First-principles data

With SevenNet-0 (machine-learned potential), we obtain for Ba5SrTi4O14 in Amm2, orthorhombic a mean atomic volume of 14.5 Å3/atom.
Calculations on SnPb4HgSe6 in C2, monoclinic with PET-MAD-S 1.6 (machine-learned potential) yield a mean atomic volume of 28.4 Å3/atom.
Calculations on antimony trisulfide in P2_1/c, monoclinic with rVV10 yield a mean atomic volume of 26.6 Å3/atom. As measured, Sb2S3 (Pnma) has a volume of 24.37 Å³/atom (diffraction).
With DFT-r2SCAN, we obtain for SrIrCoO6 in P312 a mean atomic volume of 13.0 Å3/atom.